Computed values

We ran hybrid DFT (HSE06) on Fr₂H₄Ni (I4/mmm, No. 139) (3 GPa) and found that its cell volume per atom is 20.7 A^3/atom.

We ran r²SCAN+D3(BJ)-ATM on AsHf₂Mg₂Sb (Cmcm, No. 63) ((001) plane strained biaxially by +1%, remaining dimensions unchanged) and found that its electronic DOS in a window of about ±0.4 eV centered on the Fermi energy is 0.400 states/eV per atom, its strain energy per atom is 2.955 meV atom⁻¹ and its average in-plane stress (tensile positive) is 2.140 GPa.

When Ag₂Bi₄Mg₂Sr₃ (P3̄m1, No. 164) ((0001) plane strained biaxially by +2.4%, remaining dimensions unchanged) is calculated with vdW-DF2, the strain energy per atom is 10.35 meV atom⁻¹ and the average in-plane stress (tensile positive) is 1.934 GPa.

We ran hybrid DFT (HSE06) on CoPt2In3 (P-3m1) and found that its electronic DOS in a window of about ±0.2 eV centered on the Fermi energy is 0.229 states/eV per atom, its electron spin polarization in an energy window around E_F is -6.01 % and its maximum local spin moment is 1.913 μ_B.

When Mo₃Se₆Te₂Ti (Imm2, No. 44) is calculated with MGGAC, the electronic DOS in a window of about ±0.4 eV centered on the Fermi energy is 0.447 states/eV per atom.

We ran MACE-MPA-0 (machine-learned potential) on FePd₅Sb (P4/mmm, No. 123) (-2.25% axial strain along [110] at fixed cross-section) and found that its strain energy per atom is 6.043 meV atom⁻¹ and its uniaxial stress (+ tensile, − compressive) is -5.364 GPa.

We ran r²SCAN+SOC on PbPt₆Ta (Cmmm, No. 65) (P4/mmm ordering) and found that its electronic DOS in a window of about ±0.4 eV centered on the Fermi energy is 0.506 states/eV per atom.

We ran DFT-PBEsol on R-Nb₂O₅ (under biaxial strain of -0.75% in the (100) plane) and found that its cell volume per atom is 13.8 A^3/atom. Measurements on unstrained Nb2O5 (C2/m) find a volume of 14.64 Å³/atom (diffraction).

We ran DFT-PBEsol on AtBaLiO₆Sr (F4̄3m, No. 216) and found that its formation energy per atom is -1.85 eV atom⁻¹.

We ran M06-SX on Hg₂LaNaP₂ (P3̄m1, No. 164) and found that its calculated band gap is 0.00 eV.

When C₂N₂ (Pbca, No. 61) ((001) plane strained biaxially by +2%, remaining dimensions unchanged) is calculated with rev-vdW-DF2, the strain energy per atom is -0.199 meV atom⁻¹ and the average in-plane stress (tensile positive) is 0.323 GPa.

When Ta2NbW2Si4 (C2/m) is calculated with DFT-PBEsol, the electronic DOS in a window of about ±0.2 eV centered on the Fermi energy is 0.467 states/eV per atom.

We ran hybrid DFT (HSE06) on BiLa₂O₄Te₂Y (Amm2, No. 38) (-1% [010] uniaxial strain) and found that its calculated band gap is 1.71 eV.

We ran SOGGA on Al₂Co₂HfIr₂Mn (P4̄m2, No. 115) (remark: doubtful: it includes the strain energy of another functional's geometry) and found that its formation energy per atom is -0.62 eV atom⁻¹.

When ClScSe (Pmmn, No. 59) (with the lattice vectors of ScSCl) is calculated with r²SCAN+D3(BJ), the calculated minimum direct energy gap is 1.490 eV.

When CuLa₂Ni₄Si₃ (P4̄m2, No. 115) is calculated with DFT (r2SCAN), the cell volume per atom is 16.1 A^3/atom.

We ran DFT-PBEsol on Co₃Mn (P6̄m2, No. 187) (remark: doubtful) and found that its cell volume per atom is 10.1 A^3/atom.

When BNiTa (Cmcm, No. 63) (2 GPa) is calculated with DFT (r2SCAN), the a is 3.257 Å, the lattice constant b is 13.18 Å, the cell length c is 3.046 Å, the ρ is 12.72 g/cm^3, the mean nearest-neighbor separation is 2.131 Å and the minimum distance from B to its nearest neighbors is 1.787 Å.

We ran DFT (r2SCAN) on Ni4Cu5Sn3 (P3m1) (on the lattice of Ni4Cu5Al3) and found that its mean nearest-neighbor separation is 2.450 Å and its mean bond length between the Sn site and its 8 nearest neighbours is 2.467 Å.

When As₃SSc₄ (Cmmm, No. 65) is calculated with HISS, the cell volume per atom is 19.6 A^3/atom.

We ran HSEsol on BaCaCo₄Mg₄Sn₈Sr₂ (I4/mmm, No. 139) (with the lattice vectors of BaSr₂CaMg₄Co₄Ga₈) and found that its electronic DOS in a window of about ±0.4 eV centered on the Fermi energy is 0.327 states/eV per atom.

When MoMnNi2 (I4/mmm) is calculated with DFT-PBEsol, the formation energy per atom is -0.05 eV atom⁻¹.

We ran rigid-ion Morse (force field) on LiNbO3-type O₃TiZn (+1.2% [0001] uniaxial strain) and found that its strain energy per atom is 1.370 meV atom⁻¹ and its uniaxial stress (+ tensile, − compressive) is 3.606 GPa.

When Br₆Cs₂KV (Fm3̄m, No. 225) (magnetic moments reversed on every other (111) plane) is calculated with DFT (r2SCAN) (remark: doubtful), the energy relative to the solution obtained from ferromagnetic initial spins is 10.54 meV per V atom.

When Hf4B2GeZn (P-6m2) is calculated with HISS, the electronic DOS in a window of about ±0.2 eV centered on the Fermi energy is 0.357 states/eV per atom.

When B₂Fe₅Si (I4/mcm, No. 140) (6 GPa) is calculated with DFT (r2SCAN), the calculated band gap is 0.00 eV. Experiment gives B2Fe5Si (I4/mcm) at ambient pressure a band gap of 0 eV (metallic, no gap).

When AsOFCl2 (P21/c) is calculated with HSE06+D3(BJ), the calculated minimum direct energy gap is 4.874 eV.

We ran hybrid DFT (HSE06) on HfSi₄TiZr₄ (P4/m, No. 83) ((001) plane strained biaxially by +2%, remaining dimensions unchanged) and found that its electronic DOS in a window of about ±0.2 eV centered on the Fermi energy is 0.611 states/eV per atom, its strain energy per atom is 15.60 meV atom⁻¹ and its average in-plane stress (tensile positive) is 6.684 GPa.

When MgNSc₂ (P6₃/mmc, No. 194) (under biaxial strain of +1.5% in the (0001) plane) is calculated with MACE-MPA-0 (machine-learned potential), the strain energy per atom is 4.840 meV atom⁻¹ and the average in-plane stress (tensile positive) is 2.814 GPa.

We ran BEEF-vdW on TaAlSi (P21/m) and found that its calculated band gap is 0.00 eV.

When V3Mn2ReCo3Pt3 (P-1) (+1.5% biaxial strain in the (100) plane, other dimensions held) is calculated with DFT (r2SCAN) (remark: doubtful), the electronic DOS in a window of about ±0.4 eV centered on the Fermi energy is 0.716 states/eV per atom, the electron spin polarization in an energy window around E_F is -40.47 %, the maximum local spin moment is 3.655 μ_B, the strain energy per atom is 8.264 meV atom⁻¹ and the average in-plane stress (tensile positive) is 6.245 GPa.

When CH₃GeNO (Pnma, No. 62) (6 GPa) is calculated with HSE06+D3, the a is 7.407 Å, the lattice constant b is 5.781 Å, the cell length c is 6.429 Å, the ρ is 2.839 g/cm^3, the mean nearest-neighbor separation is 1.365 Å and the minimum distance from Ge to its nearest neighbors is 1.499 Å. Measurements on CH3GeNO (Pnma) find a = 8.01, b = 6.67, c = 6.97 Å (single crystal, 178 K, single-crystal X-ray diffraction, on the paper's own axes).